DFT results

According to DFT-PBE, vanadium on the chromium site in a sheet of GeCrTe3 (25% V doping) has a distance between the outermost atomic planes of 3.468 Å, a mean dopant–neighbour distance over the 6 closest atoms of 2.805 Å and a relative change in area per atom of 0.561 %.
According to optB88-vdW, a 2D slab of monoclinic ordered Al0.5In0.25Ga0.25Te0.25Se0.75 [Cm] (4 monolayers) (remark: doubtful) has an electron affinity of 5.1 eV.
According to PBE+D3(BJ), monoclinic InSb3Te6 [Cm] has an average spacing between adjacent layers of 9.897 Å.
At the DFT (LDA) level, a 2D slab of monoclinic WMo2S4Se2 [Cm] (1 monolayer) shows an electron effective mass m* of 0.49 m_e.
According to DFT-PBEsol, tetragonal In2Al5As7 [I-4m2] has a calculated maximum bandgap in the neighbourhood of the Fermi energy of 1.047 eV and a calculated E_LUMO − E_HOMO of 1.047 eV.
At the DFT-PBE level, hexagonal MgFeB4(11-20) surface [P6/mmm] (7.5 Å thick) shows an average nearest-neighbor distance ⟨dNN⟩ of 1.913 Å, a height difference between the highest and lowest nuclei in the film of 6.079 Å and a separation of the closest pair of atoms of 1.660 Å.
At the DFT-PBEsol level, Zn_Al in Ti2AlC MAX phase [P63/mmc] (25% Zn doping) shows a lattice constant a of 3.035 Å, a lattice parameter c of 13.62 Å, a mean dopant–neighbour distance over the 12 closest atoms of 2.938 Å and a relative change in volume per atom of -0.423 %.
At the DFT-PBEsol level, the (100) surface of cuprostibite (Cu2Sb) (9.9 Å thick) shows a calculated bandgap energy of 0.0 eV. When bulk Cu2Sb (P4/nmm) is measured, the band gap is 0 eV (a metal, no gap).
According to DFT-PBEsol, V_Te^{0} (next to 1 Bi and 2 Sb) in a sheet of BiSbTe3 (simulation box of 20 atoms) has a distance between the outermost atomic planes of 7.368 Å, an average outward relaxation of the first-neighbor shell around the defect of -0.053 Å and a max. displacement of host atoms of 0.116 Å.
According to DFT-r2SCAN, cubic Ga4P3N [P-43m] (remark: doubtful: it includes the strain energy of another functional's geometry) has an energy relative to the composition-weighted average of GaP and GaN in their F-43m forms of 161.9 meV per atom.
According to DFT-r2SCAN, B1 BaSe(001) surface (16.7 Å thick) has a specific surface energy of 0.3 J/m².
At the DFT-PBEsol level, rhombohedral ordered Sr0.2Ca0.8S [R-3m] shows a V/N of 23 Å^3/atom.
According to DFT-PBE, In substituting for Cd (site 3 of 3) in Cd3HgS3Se [P3m1] (16.7% In) has a calculated E_LUMO − E_HOMO of 0.000 eV.
At the r2SCAN+D3(BJ) level, O_i^{0} in monoclinic PdNb2O3S3 [Cm] (simulation box of 27 atoms) shows a density of states within about 0.4 eV of the Fermi energy of 0.106 states/eV per atom.
At the HSE06@PBE level, beta-TaNO [P21/c] shows a calculated smallest direct gap of 3.532 eV. Measurements on it find a smallest direct gap of 2.67 eV (powder, optical).
At the r2SCANh level, trigonal AlB5N6 [P31m] shows a calculated maximum bandgap in the neighbourhood of the Fermi energy of 6.458 eV and a calculated E_LUMO − E_HOMO of 6.458 eV.
According to SCAN, I_Se (site 3 of 3) in trigonal ordered PtS0.5Se1.5 [P3m1] (16.7% I doping) has a density of states within about 0.4 eV of the Fermi energy of 0.311 states/eV per atom.
At the RPBE level, the (010) surface of CoNiRu [Imm2] (8.8 Å film) shows a calculated bandgap energy of 0.0 eV.
According to PW91, BaPbGe2O6 [P4/mmm] has a density of states within about 0.4 eV of the Fermi energy of 0.034 states/eV per atom.
At the r2SCAN+SOC level, Cd_Al in alpha-Al (1-in-27 replacement) (remark: doubtful) shows a substitutional energy of 0.7 eV.
According to PBE+D3(BJ), a 2D slab of rhombohedral AlSb [R-3m] (3 monolayers) has a cleavage energy of 0.7 J/m².
According to DFT-PBE, V_Cu^{0} in tetragonal CuO [P42/mmc] (simulation box of 32 atoms) has a density of states within about 0.4 eV of the Fermi energy of 0.527 states/eV per atom.
At the PET-MAD-S 1.6 (machine-learned potential) level, trigonal HfNbAlC(11-20) surface [P-3m1] (6.4 Å thick) shows a specific surface energy of 2.5 J/m².
At the DFT-r2SCAN level, Cd_Ag (site 1 of 2) in tetragonal Ag3AsSe4 [I-42m] (1-in-12 replacement) shows a lattice constant a of 6.032 Å, a lattice parameter c of 11.58 Å, a mean dopant–neighbour distance over the 4 closest atoms of 2.666 Å and a relative change in volume per atom of 0.898 %.
At the DFT-PBE level, triclinic GeSiSO3 [P1] shows a ΔEf of -1.6 eV per atom.
According to WC, Si_C in cubic diamond (C) (1-in-32 replacement) (remark: doubtful: it includes the strain energy of another functional's geometry) has a substitutional energy of 3.9 eV.
According to PBE+D3(BJ), monoclinic VPtSSe3 [Pm] has a lattice constant a of 5.504 Å, a unit cell dimension b of 3.553 Å, a lattice parameter c of 5.869 Å, a ρ_calc of 7.455 g/cm³, an average nearest-neighbor distance ⟨dNN⟩ of 2.421 Å and a cell angle beta (conventional cell) of 91.65 degrees.
At the PET-MAD-S 1.6 (machine-learned potential) level, hexagonal BaPtSb(11-20) surface [P-6m2] (4.6 Å thick) shows a specific surface energy of 0.7 J/m².
According to PBE+D3(BJ), monoclinic B5NP4 [Cm] has a calculated maximum bandgap in the neighbourhood of the Fermi energy of 0.839 eV and a calculated E_LUMO − E_HOMO of 0.839 eV.
At the rigid-ion Morse (force field) level, triclinic SnSiGeO6 [P1] shows a Voigt–Reuss–Hill shear modulus of 13.14 GPa, a modulus of elasticity (Hill average) of 29.60 GPa, a highest Γ-point phonon frequency of the simulation cell of 1003 cm^-1, an energy relative to the composition-weighted average of SnSi2O6 and SnGe2O6 in their C2 forms of 4.652 meV per atom, a Hill-averaged Poisson ratio of 0.126 and an isotropic aggregate VP of 2.924 km s⁻¹.
According to DFT (LDA), a sheet of InTe has an electron affinity of 4.4 eV.
At the DFT-PBEsol level, orthorhombic HfTa3(010) surface [Cmmm] (4.7 Å thick) shows a workfunction of 4.6 eV.